Calculated properties

crystal	symmetry	system	method	remark	result	experiment
LiTi3O4	Cmmm, No. 65	under an applied pressure of 15 GPa	DFT-r2SCAN	-	cell volume per atom 8.5 Å3/atom	-
ordered Ga0.5Al0.5P	P3m1, No. 156	uniaxial [11-20] strain of -2%	DFT-r2SCAN	-	strain energy 3.788 meV/atom; uniaxial stress (tension positive) -2.997 GPa	-
CdZn2S3	P3m1, No. 156	-0.8% isotropic strain within the (0001) plane	HSE06@PBE	-	calculated band gap 2.49 eV	-
wurtzite ZnTe	-	-	DFT-PBEsol	-	cell volume per atom 27.9 Å3/atom	volume 27.59 Å³/atom (diffraction)
HfPtSe4	P2/m, No. 10	-	rVV10	doubtful: it includes the strain energy of another functional's geometry	ΔE_f -0.72 eV per atom	-
MnB4	Immm, No. 71	treated as non-magnetic	DFT (LDA)	-	D(E) averaged from about 0.4 eV below to about 0.4 eV above E_F 0.296 states/eV per atom; energy relative to the FM-initialized state 17.50 meV per Mn atom	-
CeIr5	P6/mmm	-	DFT-PBEsol	-	ΔE_f -0.28 eV per atom	-
MoReS3Se	P-6m2, No. 187	-	r2SCAN+rVV10	-	calculated band gap 0.00 eV	-